DFT results

| Compound | Space group | Method | Volume per atom [Å³ per atom] | observed |
|---|---|---|---|---|
| α-P4S3 | - | optB88-vdW | 25 | volume 24.29 Å³/atom (diffraction) |
| Ni | - | r2SCAN+D4 | 10 | volume 10.94 Å³/atom (diffraction) |
| TlAsSe2 | P2_1/c | rVV10 | 29 | volume 27.29 Å³/atom (293 K, diffraction) |
| akimotoite (MgSiO3) | - | optB88-vdW | 9 | volume 8.75 Å³/atom (diffraction) |